We ran SCAN+rVV10 on hexagonal AlPdZr (#194) and found that its volume is 17.4 Å³/atom.

We ran r2SCAN meta-GGA on orthorhombic ordered Cs$_{0.4}$K$_{0.6}$Cl$_{0.2}$I$_{0.8}$ (#71) and found that its volume is 47.9 Å³/atom.

When In2Al2NP3 (Amm2) (-1.5% biaxial strain in the (001) plane) is calculated with r2SCAN meta-GGA, the volume is 19.8 Å³/atom.

When InGa3AlAs2Sb3 (Cm) is calculated with r2SCAN meta-GGA, the volume is 27.4 Å³/atom.

We ran DFT-LDA on InGa4P2Sb3 (R3m) (at 1 GPa) and found that its volume is 25.4 Å³/atom.

When ZnWN2 (P63mc) is calculated with BEEF-vdW, the volume is 10.9 Å³/atom.

As measured, unstrained CaWO4 (I41/a) has a volume of 13.03 Å³/atom (diffraction). We ran PET-MAD-S 1.6 (machine-learned potential) on tetragonal calcium tungstate (CaWO$_{4}$) (#88) (-0.75% biaxial strain in the (001) plane) and found that its volume is 12.9 Å³/atom.

We ran MACE-MPA-0 (machine-learned potential) on InSn3 (I4/mmm) and found that its volume is 27.5 Å³/atom.

In experiments on unstrained InN (P63mc), the volume is 15.39 Å³/atom (diffraction). When cubic indium nitride (-2.4% uniaxial strain along [111]) is calculated with r²SCAN+D4, the volume is 15.4 Å³/atom.

We ran r2SCAN meta-GGA on rhombohedral ordered Mg$_{0.4}$Zn$_{0.6}$S$_{0.2}$Te$_{0.8}$ (#160) (+0.5% biaxial strain in the (11-20) plane) and found that its volume is 28.5 Å³/atom.

We ran DFT (PBEsol) on hexagonal CMo$_{2}$Si$_{2}$ (#194) and found that its volume is 13.6 Å³/atom.

When trigonal ordered YIn$_{1.5}$Ga$_{1.5}$As$_{4}$ (#156) is calculated with PET-OMat-S (machine-learned potential), the volume is 28.5 Å³/atom.

When monoclinic ordered W$_{0.5}$Mo$_{0.5}$ (#11) is calculated with PET-OMAD-S (machine-learned potential), the volume is 15.5 Å³/atom.

When rhombohedral magnesium cyanamide (MgCN$_{2}$) (#166) (-3% uniaxial strain along [11-20]) is calculated with PET-MAD-S 1.6 (machine-learned potential), the volume is 10.7 Å³/atom.

When trigonal CdHg$_{2}$Te$_{6}$Zn$_{3}$ (#156) is calculated with r2SCAN meta-GGA, the volume is 31.9 Å³/atom.

When tetragonal BeCa$_{3}$N$_{2}$O (#123) is calculated with PET-OMAD-S (machine-learned potential), the volume is 14.0 Å³/atom.